DFT results

We ran r²SCAN+rVV10 on LaTeCl in Pnma and found that its volume is 28 Å³ per atom.
When BaAu₂(SO₄)₄ in I422, tetragonal is calculated with r²SCAN+rVV10, the volume is 16 Å³ per atom.
When Tl₂Sb in P6̄2m, hexagonal is calculated with r²SCAN, the volume is 32 Å³ per atom.
We ran PBEsol on Rh3InN in Pm-3m and found that its volume is 13 Å³ per atom.
When BiBrF₂ in P2₁/m, monoclinic is calculated with r²SCAN+rVV10, the volume is 21 Å³ per atom.
We ran r²SCAN on HfTiO4 in Pnc2 and found that its volume is 11 Å³ per atom.
We ran r²SCAN+rVV10 on BaLaAgCl₆ in P3, trigonal and found that its volume is 25 Å³ per atom.
When CsPbClF₂ in P4mm, tetragonal is calculated with PBEsol, the volume is 27 Å³ per atom.
We ran HSE06 on In₂AlAsTe₃ in Pm, monoclinic and found that its volume is 32 Å³ per atom.
We ran r²SCAN+rVV10 on Li₂Hg₂Te₃ in I4̄m2, tetragonal and found that its volume is 30 Å³ per atom.
We ran rev-vdW-DF2 on CsBiOBr2 in P4/mmm and found that its volume is 31 Å³ per atom.
When CsCuSe in Cmcm, orthorhombic is calculated with PBEsol, the volume is 35 Å³ per atom.
We ran r²SCAN on ordered Ba₀.₅Sr₀.₅NbO₃ in P4/mmm, tetragonal and found that its volume is 13 Å³ per atom.
We ran r²SCAN on NiSc2N2 in I4/mmm and found that its volume is 12 Å³ per atom.
Experimentally, Zn2GeO4 (R-3) has a volume of 13.41 Å³/atom (diffraction). We ran r²SCAN on Zn₂GeO₄ (zinc germanate) in I4̄2m, tetragonal and found that its volume is 13 Å³ per atom.
When Pb₃Zr₂N₂S₂ in P3̄m1, trigonal is calculated with PBEsol, the volume is 22 Å³ per atom.
When PdAu₂ in Cmcm, orthorhombic is calculated with r²SCAN, the volume is 17 Å³ per atom.
We ran r²SCAN+rVV10 on Cs₂CuHCl₆ in C2/m, monoclinic and found that its volume is 27 Å³ per atom.
We ran r²SCAN on YNi₂Be₂C in I4/mmm, tetragonal and found that its volume is 12 Å³ per atom.
When ordered In₀.₅Al₀.₅Se in I4/mcm, tetragonal is calculated with HSE06, the volume is 26 Å³ per atom.
We ran r²SCAN+rVV10 on Cu2ZrBr6 in P-3 and found that its volume is 27 Å³ per atom.
We ran r²SCAN on LaScZr in R3m and found that its volume is 27 Å³ per atom.
We ran r²SCAN on BaCaPb in P4/nmm and found that its volume is 40 Å³ per atom.
When Sn2Ta2O7 (Fd-3m) is measured, the volume is 13.08 Å³/atom (diffraction). We ran r²SCAN on Sn2Ta2O7 in Fd-3m and found that its volume is 14 Å³ per atom.
When Rb₂CrSe₂ in Ibam, orthorhombic is calculated with r²SCAN+rVV10, the volume is 32 Å³ per atom.
We ran r²SCAN on NiPdZn2 in P4/mmm and found that its volume is 13 Å³ per atom.
We ran r²SCAN on CuIn in P2₁3, cubic and found that its volume is 17 Å³ per atom.
We ran r²SCAN on Zr₅Sn₃O in P6₃/mcm, hexagonal and found that its volume is 20 Å³ per atom.
When MgGa2As2Se4 in P-3m1 is calculated with optB86b-vdW, the volume is 25 Å³ per atom.
In experiments on IrGa2 (Cmcm), the volume is 15.32 Å³/atom (diffraction). When IrGa₂ in Cmcm, orthorhombic is calculated with r²SCAN, the volume is 15 Å³ per atom.
We ran r²SCAN+rVV10 on Ta3O7F in Pmma and found that its volume is 13 Å³ per atom.
When PdMo₂O₇ in P1, triclinic is calculated with HSE06, the volume is 23 Å³ per atom.